Simulation summary

trigonal InGa₃P₃Sb(112̄0) surface [#156], 10.1 Å thick
functional: HSE06
calculated minimum direct band gap: 1.618 eV

monoclinic calcium pyrovanadate (Ca₂V₂O₇) [#12], (110) facet, 5.6 Å thick
functional: HSE06
calculated band gap: 4.92 eV
observed: bulk Ca2V2O7 (P-1): band gap = 2.67 eV (powder, UV-visible absorption edge)

tetragonal Nb₅Se₄ [#87], Ag-for-Nb substitution (Ag_Nb) (7-fold site), 1 in every 15 substituted
functional: r2SCAN+SOC
remark: doubtful: it includes the strain energy of another functional's geometry
energy of substitution: 1.47 eV

monoclinic TaWO₄ [#8]
functional: rVV10
D(E) averaged from about 0.2 eV below to about 0.2 eV above EF: 0.381 states/eV per atom
GH: 57.10 GPa
Hill-averaged Young's modulus: 145.0 GPa
νH: 0.270

GdDyV2O8 [I-4m2]
functional: r2SCAN
E_f: -3.24 eV atom⁻¹

Mg6TiO8 [Fm-3m], Ga substituting for Mg, 4.17% Ga
functional: ωB97X
remark: doubtful
calculated maximum gap around the Fermi energy: 5.444 eV
calculated occupied-unoccupied gap: 5.444 eV

monoclinic La₄As₂SbBi [#10]
functional: PBEsol
D(E) averaged from about 0.4 eV below to about 0.4 eV above EF: 0.229 states/eV per atom

monoclinic arsenic trioxide (As₂O₃) [#4], atomically thin sheet, layer number N = 1
functional: r2SCAN+D3(BJ)-ATM
cleavage energy: 0.25 J/m^2